Simulation summary

formula & space group & case & functional & remark & result & experimental value \\
\hline
Y2ZrO3 & I4/mmm & on the lattice of Y2ZrN3 & PBEsol & doubtful & mean density of states in a window of roughly ±0.2 eV centred on E$_{F}$ 0.418 states/eV per atom & - \\
Y$_{3}$C & R-3c & cell parameters taken from Y$_{3}$O & HSE06 & - & mean density of states in a window of roughly ±0.2 eV centred on E$_{F}$ 1.084 states/eV per atom & - \\
NiAl$_{4}$Pb & P4/mmm & - & WC & - & mean density of states in a window of roughly ±0.2 eV centred on E$_{F}$ 0.381 states/eV per atom & - \\
IrNi & R-3m & - & r2SCAN & - & mean density of states in a window of roughly ±0.2 eV centred on E$_{F}$ 1.319 states/eV per atom; average electron speed at the Fermi level 3.967 10⁵ m/s & - \\
Ta4Nb3V & P4/mmm & - & vdW-DF3-opt2 & - & mean density of states in a window of roughly ±0.2 eV centred on E$_{F}$ 1.513 states/eV per atom & - \\
La2AgIn3 & P3m1 & at 4.5 GPa & WC & - & mean density of states in a window of roughly ±0.2 eV centred on E$_{F}$ 0.268 states/eV per atom & - \\
Sc$_{3}$TiAu$_{4}$ & P4/mmm & cell parameters taken from Sc$_{3}$TiIr$_{4}$ & HSE06 & - & mean density of states in a window of roughly ±0.2 eV centred on E$_{F}$ 0.605 states/eV per atom & - \\
Pt5Au & Cmmm & - & HISS+SOC & - & mean density of states in a window of roughly ±0.2 eV centred on E$_{F}$ 0.721 states/eV per atom & - \\
Sn$_{2}$GePb$_{5}$ & Cmm2 & (001) biaxial strain, ε = +3% & HSE06 & - & mean density of states in a window of roughly ±0.2 eV centred on E$_{F}$ 0.157 states/eV per atom; ΔE vs. the undeformed cell 9.449 meV per atom; mean biaxial stress (tension positive) 1.256 GPa & - \\
RhCo$_{7}$ & Fm-3m & - & LDA & - & mean density of states in a window of roughly ±0.2 eV centred on E$_{F}$ 1.422 states/eV per atom; electron spin polarization in an energy window around E$_{F}$ -49.46 %; maximum site-projected spin moment 1.805 μB & - \\
Sc$_{2}$Pd$_{2}$CuAu & Amm2 & cell parameters taken from Sc$_{2}$Pd$_{2}$AgAu & HSE06 & - & mean density of states in a window of roughly ±0.2 eV centred on E$_{F}$ 0.486 states/eV per atom & - \\
BaHgBiH & P4/nmm & - & LDA & - & mean density of states in a window of roughly ±0.2 eV centred on E$_{F}$ 0.172 states/eV per atom; G$_{Hill}$ 26.37 GPa; E$_{Hill}$ 67.19 GPa; single-crystal elastic constant C11 89.49 GPa; single-crystal elastic constant C12 26.73 GPa; single-crystal elastic constant C13 35.41 GPa & - \\
ordered Ir$_{2}$Ge$_{0.5}$Si$_{0.5}$ & P4/mmm & cell parameters taken from Ni$_{4}$GeSi & r2SCAN & - & mean density of states in a window of roughly ±0.2 eV centred on E$_{F}$ 0.569 states/eV per atom & - \\
AlLaNi$_{2}$As$_{2}$ & P-3m1 & - & PBEsol & - & mean density of states in a window of roughly ±0.2 eV centred on E$_{F}$ 0.136 states/eV per atom; free-carrier plasma energy in the ab plane 1.632 eV; c-axis Drude plasma frequency 2.182 eV; ρ × λ (directional average) 67.45 10⁻¹⁶ Ω m²; basal-plane resistivity scaling figure of merit (ρ$_{0λ}$) 83.12 10⁻¹⁶ Ω m²; c-axis resistivity–mean free path product 48.98 10⁻¹⁶ Ω m² & - \\
TiMo$_{2}$N & P4/nmm & - & HSE06 & - & mean density of states in a window of roughly ±0.2 eV centred on E$_{F}$ 0.380 states/eV per atom & - \\
CaPtLi$_{2}$ & P4/mmm & cell parameters taken from CaPtAu$_{2}$ & r2SCAN+SOC & - & mean density of states in a window of roughly ±0.2 eV centred on E$_{F}$ 0.333 states/eV per atom & - \\
Heusler NbCo$_{2}$Al & - & [001], [110] shear strain component = +3% & r2SCAN+rVV10 & - & mean density of states in a window of roughly ±0.2 eV centred on E$_{F}$ 0.212 states/eV per atom; average electron speed at the Fermi level 4.515 10⁵ m/s; electron spin polarization in an energy window around E$_{F}$ 99.96 %; maximum site-projected spin moment 1.184 μB; ΔE vs. the undeformed cell 5.015 meV per atom; shearing stress (τ) 4.129 GPa & unstrained NbCo2Al (Fm-3m): ordered moment = 0.67 μB (for Co) \\
Zn$_{2}$Al$_{3}$ & R-3m & - & HISS & - & mean density of states in a window of roughly ±0.2 eV centred on E$_{F}$ 0.263 states/eV per atom & - \\
D022 TaAl$_{3}$ & - & (001) biaxial strain, ε = -1% & PBEsol & - & mean density of states in a window of roughly ±0.2 eV centred on E$_{F}$ 0.166 states/eV per atom; average electron speed at the Fermi level 3.392 10⁵ m/s; ΔE vs. the undeformed cell 3.409 meV per atom; mean biaxial stress (tension positive) -3.564 GPa & - \\
Sc$_{2}$TaZn$_{6}$ & P6/mmm & - & rVV10 & - & mean density of states in a window of roughly ±0.2 eV centred on E$_{F}$ 0.564 states/eV per atom & - \\
SrAuNiZn & R3m & - & LDA & - & mean density of states in a window of roughly ±0.2 eV centred on E$_{F}$ 0.576 states/eV per atom; average electron speed at the Fermi level 4.737 10⁵ m/s & - \\
Ti$_{4}$N & Pm-3m & cell parameters taken from Zr$_{4}$N & WC & - & mean density of states in a window of roughly ±0.2 eV centred on E$_{F}$ 1.363 states/eV per atom; maximum site-projected spin moment 0.004 μB & - \\
LaCuIn & P6$_{3}$/mmc & - & LDA (VWN) & - & mean density of states in a window of roughly ±0.2 eV centred on E$_{F}$ 0.839 states/eV per atom & - \\
YNiAs & P-6m2 & - & r2SCAN & - & mean density of states in a window of roughly ±0.2 eV centred on E$_{F}$ 0.469 states/eV per atom; average electron speed at the Fermi level 4.452 10⁵ m/s; orientationally averaged unscreened plasma frequency 3.927 eV; free-carrier plasma energy in the ab plane 4.020 eV; c-axis Drude plasma frequency 3.734 eV; ρ × λ (directional average) 16.46 10⁻¹⁶ Ω m² & - \\
TaZrCrMo$_{3}$ & R3m & cell parameters taken from HfZrCrMo$_{3}$ & MS-PBEl & doubtful: the average over energy may be far from the value at the Fermi level itself, and can even change the other way & mean density of states in a window of roughly ±0.2 eV centred on E$_{F}$ 0.614 states/eV per atom & - \\
CaScB$_{4}$ & P6/mmm & - & HSEsol+SOC & - & mean density of states in a window of roughly ±0.2 eV centred on E$_{F}$ 0.142 states/eV per atom & - \\
Sn$_{2}$PbSi & P-6m2 & ε_[0001] = -2%, uniaxial & mBEEF & doubtful & mean density of states in a window of roughly ±0.2 eV centred on E$_{F}$ 0.139 states/eV per atom & - \\
Ti2PdTe3Se3 & R3 & on the lattice of PdPt2Te3Se3 & rVV10 & - & mean density of states in a window of roughly ±0.2 eV centred on E$_{F}$ 0.670 states/eV per atom & - \\
VIr2Zn & P4/mmm & at 2 GPa & r2SCAN & - & mean density of states in a window of roughly ±0.2 eV centred on E$_{F}$ 0.717 states/eV per atom; average electron speed at the Fermi level 5.095 10⁵ m/s & - \\
Lu$_{4}$PAsBiSb & P2/m & - & r2SCAN+SOC & - & mean density of states in a window of roughly ±0.2 eV centred on E$_{F}$ 0.151 states/eV per atom & - \\
Sc$_{3}$PdNi$_{2}$ & P4/mmm & - & HSE06 & - & mean density of states in a window of roughly ±0.2 eV centred on E$_{F}$ 0.493 states/eV per atom & - \\
Li$_{2}$AgSn & Fm-3m & cell parameters taken from Rh$_{2}$AgSn & r2SCAN-L & - & mean density of states in a window of roughly ±0.2 eV centred on E$_{F}$ 0.280 states/eV per atom; average electron speed at the Fermi level 10.60 10⁵ m/s & - \\